Simulation summary

double perovskite WCoBa₂O₆; PBE+U (remark: in its own antiferromagnetic order); magnetization M: 0.00 μB/atom; vs experiment: saturation moment per atom 0.21 μB (in a saturating field, 1.6 K, pulsed-field magnetization)